K6MnS4 (P63mc): theory against experiment

Volume
- measured: 29.33 Å³/atom (diffraction)
- calculated, r²SCAN: 29.35 Å³/atom
- calculated, r2SCAN+rVV10: 28.74 Å³/atom